Simulation summary

1. Zn5CdS3Se3 in No. 8: GGA-PBEsol average volume per atom 21.7 Å³ per atom
2. Co3Li4OF8 in No. 8: r2SCAN meta-GGA average volume per atom 9.4 Å³ per atom
3. thortveitite-type In2Si2O7: GGA-PBE average volume per atom 12.4 Å³ per atom; vs measured: volume 11.89 Å³/atom (300 K, diffraction)
4. Ga3AsSb2 in No. 156, [1-100] axis strained uniaxially by +3.6%: PET-MAD-S 1.6 (machine-learned potential) average volume per atom 27.4 Å³ per atom
5. Co2GeSi in P21, +1% biaxial strain in the (001) plane: GGA-PBEsol average volume per atom 11.4 Å³ per atom
6. Sn2Ag5Hf in No. 25: PET-OMat-S (machine-learned potential) average volume per atom 19.8 Å³ per atom
7. CSi2 in No. 12: r2SCAN meta-GGA average volume per atom 11.7 Å³ per atom
8. Hf6ZrC7 in R-3m: GGA-PBE average volume per atom 12.6 Å³ per atom
9. RuTiBa2O6 in No. 38: PBEsol+U (remark: doubtful) average volume per atom 12.6 Å³ per atom
10. Co2WSi in No. 225: GGA-PBEsol average volume per atom 11.9 Å³ per atom
11. L10 TiGa in P4/mmm: r2SCAN meta-GGA average volume per atom 15.4 Å³ per atom
12. Cd3ZnMg2SSe5 in No. 156: GGA-PBE average volume per atom 27.2 Å³ per atom